Experimentally, LiO (P63/mmc) has a bulk modulus of 94.77 GPa (powder, synchrotron XRD in a diamond anvil cell to 57 GPa). GGA-PBEsol gives LiO (C2/m) a B_0 of 71 GPa.
HSE gives Au2Pd3Pt (P4/mmm, no. 123) a DOS within ~0.4 eV of E_F of 0.752 states/eV per atom.
r²SCAN predicts that a germanium substitutional on nitrogen (Ge_N) in Lu2C3N6 (R32, no. 155) (on 1 of 18 sublattice sites) has a cell spin magnetic moment of 1 Bohr magnetons and a maximum local spin moment of 0.103 Bohr magnetons.
rVV10 gives PdN2O6 (P2_1/c, no. 14) a calculated energy band gap of 1.40 eV.
GGA-PBEsol gives RhMgSr2O6 (I4/m, no. 87) (remark: not the ground state; doubtful; without LO-TO splitting) a highest optical phonon frequency at Γ of 725 cm⁻¹.
MACE-MPA-0 (machine-learned potential) gives MnCu2Zn6 (C2/m) (remark: not the ground state) a mean atomic volume of 13.8 Å3/atom.
GGA-PBEsol gives a platinum substitutional on palladium (Pt_Pd) in Ag2PdY3 (P4/mmm, no. 123) (on 1 of 4 sublattice sites) an energy of substitution of -0.72 eV.
r²SCAN predicts that the (110) surface of Ru2Ni2Cu (I4/mmm) (7.4 Å film) has a work function of 4.85 eV.
HSE predicts that a neutral silicon-site vacancy (V_Si) (9-fold site) in Rh6MgSi4 (P-6m2, no. 187) (33-atom supercell, referenced to the pure elements) (remark: doubtful: it includes the strain energy of another functional's geometry) has a defect formation enthalpy ΔH_f of 5.62 eV.
SCAN+rVV10 predicts that a nickel substitutional on iron (Ni_Fe) in Rh2FeS4 (I4_1/amd, no. 141) (on 1 of 4 sublattice sites) has a DOS within ~0.4 eV of E_F of 0.535 states/eV per atom.
r²SCAN predicts that a neutral aluminum-site vacancy (V_Al) (site 1 of 4) in Al4Ga4As7Sb (Cm, no. 8) (periodic cell with 32 atoms) has an average nearest-neighbor outward relaxation at the defect site of -0.104 Å and a maximum change in position of a host atom of 0.196 Å.
r²SCAN predicts that an indium substitutional on tin (In_Sn) in Sn2HfBa3O9 (P-3m1, no. 164) (on 1 of 6 sublattice sites) has a lattice parameter along the a axis of 5.884 Å, a c of 7.209 Å, an average of the 6 shortest interatomic distances from the doping site of 2.147 Å and a ΔV/V (per-atom volumes) of 1.120 %.
r²SCAN gives a gallium substitutional on manganese (Ga_Mn) in MnCaF6 (Fm-3m, no. 225) (on 1 of 4 sublattice sites) (remark: doubtful: two programs disagree under PBEsol) an average of the 6 shortest interatomic distances from the doping site of 1.882 Å.
LDA gives Zr8C3N2 (C2/m, no. 12) (remark: doubtful: it includes the strain energy of another functional's geometry) a heat of formation of -1.27 eV per atom.
PET-OMat-S (machine-learned potential) predicts that FeGa (R-3m) has a heat of formation of -0.14 eV per atom.
rMS-RPBEl predicts that a bismuth substitutional on silicon (Bi_Si) in BaSi2TeO8 (C2/m, no. 12) (on 1 of 6 sublattice sites) has a calculated largest energy gap near the Fermi level of 1.392 eV and a calculated electronic gap between occupied and empty levels of 1.392 eV.
MACE-MPA-0 (machine-learned potential) predicts that AlCo2W (P4/mmm, no. 123) has a heat of formation of -0.30 eV per atom.
WC gives Ti7C2N5 (R-3m, no. 166) a DOS within ~0.4 eV of E_F of 0.365 states/eV per atom.
LAK gives a neutral Cs interstitial in CsLiTeCl6 (P312) (27-atom cell, from the pure elements) (remark: doubtful: it includes the strain energy of another functional's geometry) a defect formation enthalpy ΔH_f of -1.67 eV.
r2SCAN+rVV10 gives an arsenic substitutional on oxygen (As_O) (next to 1 Co) in CoTiSr4O8 (Cmmm, no. 65) (on 1 of 16 sublattice sites) (remark: doubtful: it includes the strain energy of another functional's geometry) an energy of substitution of 5.97 eV.
BEEF-vdW gives ZnRh2Mg2(1 0 0) surface (P4/mbm, no. 127) (thickness t = 12.9 Å) (remark: doubtful: it includes the strain energy of another functional's geometry) a surface energy of 1.57 J m-2.
DD-RSH-CAM gives a neutral molybdenum-site vacancy (V_Mo) in MoSeTe (P6_3mc, no. 186) (periodic cell with 24 atoms) (remark: doubtful) a calculated largest energy gap near the Fermi level of 0.275 eV and a calculated electronic gap between occupied and empty levels of 0.275 eV.
GGA-PBEsol gives PbCs2Br4(1 0 0) surface (C2/m, no. 12) (thickness t = 6.2 Å) a surface energy of 0.15 J m-2.
r²SCAN gives an antimony substitutional on bismuth (Sb_Bi) in BiBa3O (R-3m, no. 166) (on 1 of 7 sublattice sites) a lattice parameter along the a axis of 7.692 Å, a c of 9.427 Å, an average of the 12 shortest interatomic distances from the doping site of 3.827 Å and a ΔV/V (per-atom volumes) of -0.329 %.